Simulation summary

Mn3PdC (space group Pm-3m) was studied in r2SCAN (remark: not the ground state), where its density of states within about 0.2 eV of the Fermi energy equals 0.775 states/eV per atom, its spin polarization near the Fermi level equals -65.14 % and its maximum spin magnetic moment on a single atom equals 3.487 Bohr magnetons.
Within PET-OMat-S (machine-learned potential), Cu2Mg2Ba (space group I4/mmm) (under uniaxial strain of +1.5% in the [001] direction, other dimensions fixed) is found to have a lowest q = 0 optical phonon frequency ν_opt (minus sign if imaginary) of 88.93 1/cm.
Within PBEsol, ZrNiSb (space group P63mc) (remark: without LO-TO splitting) is found to have a highest phonon wavenumber at q = 0 (without LO–TO splitting) of 212 1/cm.
Pb2ZnSnTe4 (space group P4mm) was studied in PET-OMat-S (machine-learned potential) (remark: without LO-TO splitting), where its highest phonon wavenumber at q = 0 (without LO–TO splitting) equals 133 1/cm.
ordered TiPtGe0.5Si0.5 (space group P-4m2) was studied in PBEsol (remark: without LO-TO splitting), where its highest phonon wavenumber at q = 0 (without LO–TO splitting) equals 340 1/cm.
Within RPA@r2SCAN, NbTiP2 (space group P-3m1) is found to have an E_f of -1.05 eV/atom.
Within r2SCAN, TiTaGe (space group P-62m) is found to have a mean atomic volume of 16.3 Å3/atom.
Li4HgP2 (space group R-3m) was studied in GW (G0W0@r2SCAN), where its calculated minimum vertical band gap equals 2.484 eV.
Within SevenNet-0 (machine-learned potential), NiSr2Ge (space group R3m) is found to have a lowest q = 0 optical phonon frequency ν_opt (minus sign if imaginary) of 61.33 1/cm.
NaAuHPS4 (space group P1) was studied in PBEsol, where its mean atomic volume equals 22.7 Å3/atom.
Within PBEsol, SnCd4Se2Te3 (space group R3m) is found to have an E_f of -0.35 eV/atom.
ordered Mg0.4Cd0.2Zn0.4Se (space group R3m) (ε_biax = +1.5% in the (0001) plane, all other strains zero) was studied in PET-OMat-S (machine-learned potential), where its E_strained − E_unstrained equals 3.989 meV/atom and its average in-plane stress (tensile positive) equals 1.575 GPa.
Al4PtRh3 (space group Pmmm) (external pressure of 1.5 GPa) was studied in HSE06, where its mean atomic volume equals 13.3 Å3/atom.
Within WC, NiAlO3 (space group R-3) is found to have a calculated band-gap energy of 0.00 eV.
Sn5Ge4Si (space group Imm2) (at 6 GPa) was studied in r2SCAN, where its density of states within about 0.2 eV of the Fermi energy equals 0.038 states/eV per atom.
Within r2SCAN, hexagonal cesium magnesium chloride (space group P63/mmc) is found to have a calculated band-gap energy of 6.11 eV. Measurements on it find a band gap of 8.5 eV.